orthorhombic lanthanum lutetium iridium selenide LaLu5IrSe2 (space group Amm2, no. 38)
functional: r2SCAN
calculated electronic band gap: 0.0 eV

triclinic B3CsS5 (space group P1, no. 1), under uniaxial strain of +1.5% in the [100] direction
functional: r2SCAN
calculated electronic band gap: 2.8 eV

orthorhombic zirconium iridium silicide ZrIrSi (space group Pnma, no. 62), same cell size and shape as NbIrSi
functional: r2SCAN
calculated electronic band gap: 0.0 eV
expt.: unstrained ZrIrSi (C37 (Co2Si type), Pnma): band gap = 0 eV (a metal, no gap)

CuWO3F2 (space group P21/m)
functional: CAM-B3LYP
calculated electronic band gap: 7.4 eV

MnMo5 (space group Cmmm)
functional: r2SCAN
remark: not the ground state
calculated electronic band gap: 0.0 eV

Co5AlCu (space group I4mm), -0.8% biaxial strain in the (001) plane
functional: PBEsol
calculated electronic band gap: 0.0 eV

LaMnRuP2 (space group F222)
functional: HSE06
calculated electronic band gap: 0.0 eV

W3Cu2Al4 (space group C2/m)
functional: HSE06
calculated electronic band gap: 0.0 eV

monoclinic Ag2HgSe3SiTe (space group Cm, no. 8), (010) biaxial strain, ε = -0.75%
functional: LDA
calculated electronic band gap: 0.0 eV

hexagonal CN2Pb (space group P63/mmc, no. 194), same cell size and shape as SnCN2
functional: LAK
calculated electronic band gap: 0.5 eV

magnesium chloride MgCl2, sheet, +0.5% equibiaxial in-plane strain
functional: evGW0@r2SCAN
remark: doubtful
calculated electronic band gap: 10.3 eV

monoclinic SSb4Se4Te (space group C2/m, no. 12)
functional: HSE06
calculated electronic band gap: 0.3 eV

monoclinic intermetallic Mn2Fe3Co2Pt (space group C2/m, no. 12), under uniaxial strain of +2.4% in the [001] direction
functional: PBEsol
calculated electronic band gap: 0.0 eV

tetragonal intermetallic RaCr2Bi2 (space group I4/mmm, no. 139), (110) biaxial strain, ε = -1%
functional: HSE06
calculated electronic band gap: 0.0 eV

monoclinic aluminum gallium oxide AlGaO3 (space group C2/c, no. 15), (001) biaxial strain, ε = +1.6%
functional: DD-r2SCANH
calculated electronic band gap: 6.2 eV
expt.: AlGaO3 (alloy, R-3c): band gap = 6.45 eV (film, XPS energy-loss onset)

C6H22Br4N2Sn (space group P-1)
functional: rVV10
calculated electronic band gap: 3.6 eV

Ba2TiSnO6 (space group P4/mmm), +5.4% shear strain between [001] and [110]
functional: PBEsol0
calculated electronic band gap: 4.8 eV

hexagonal calcium gold antimonide CaAuSb (space group P63mc, no. 186), (10-10) biaxial strain, ε = +1.6%
functional: WC
calculated electronic band gap: 0.0 eV

trigonal hafnium aluminum gallium nitride Hf6AlGaN (space group P3m1, no. 156), same cell size and shape as Hf6InGaN
functional: HSE06
calculated electronic band gap: 0.0 eV

orthorhombic F6NO2Pt (space group Cmmm, no. 65), under uniaxial strain of -1.6% in the [010] direction
functional: LDA
calculated electronic band gap: 0.0 eV

monoclinic I4KSb (space group C2/m, no. 12)
functional: GW (G0W0@HSE06)
calculated electronic band gap: 2.9 eV

orthorhombic intermetallic NbGa (space group Pnma, no. 62)
functional: MS0
calculated electronic band gap: 0.0 eV

orthorhombic B3N2P (space group Fmm2, no. 42), P = 1 GPa
functional: LDA
calculated electronic band gap: 0.0 eV

orthorhombic CuO2Sr, shear strain of +1.12% between the [001] and [100] directions
functional: HSE06
calculated electronic band gap: 0.0 eV
expt.: CuO2Sr (Cmcm): optical gap = 1.42 eV (roughly, for light polarised along the Cu–O chains, at 300 K, by optical absorption and photoreflectance, on a single crystal)

tetragonal zirconium iron gallium carbide Zr2FeGaC (space group P4/mmm, no. 123)
functional: HISS
remark: not the ground state
calculated electronic band gap: 0.0 eV

R-Nb2O5, (010) biaxial strain, ε = +2%
functional: HSE06
calculated electronic band gap: 4.0 eV
expt.: unstrained Nb2O5 (U3O8 type): band gap = 3.3 eV

orthorhombic barium lanthanum oxide BaLa2O4 (space group Cmcm, no. 63)
functional: DD-r2SCANH
calculated electronic band gap: 4.9 eV

tetragonal Se2Si2TiZr (space group P4mm, no. 99)
functional: r2SCAN
calculated electronic band gap: 0.0 eV

Pb5Sn2Se7 (space group Immm), Immm order with 48% unlike pairs
functional: PBEsol
calculated electronic band gap: 0.0 eV

cubic manganese mercury selenide MnHg3Se4 (space group P-43m, no. 215), ferromagnetic (001) planes stacked antiferromagnetically
functional: r2SCAN
remark: doubtful: so small a gap may close between the k-points
calculated electronic band gap: 0.1 eV

Pb2CdNSb (space group P4/mmm)
functional: PBEsol+SOC
calculated electronic band gap: 0.0 eV

tetragonal intermetallic Sc2ZrCo3 (space group P4/mmm, no. 123)
functional: PBEsol+SOC
calculated electronic band gap: 0.0 eV